Na2BeF4 (P21/c): theory against experiment

Density. Calculations give 2.57 g/cm³ with r²SCAN. In the lab it is 2.477 g/cm³ (γ', monoclinic, 293 K, pycnometry).

Volume. Calculations give 12.08 Å³/atom with r²SCAN. In the lab it is 12.51 Å³/atom (diffraction).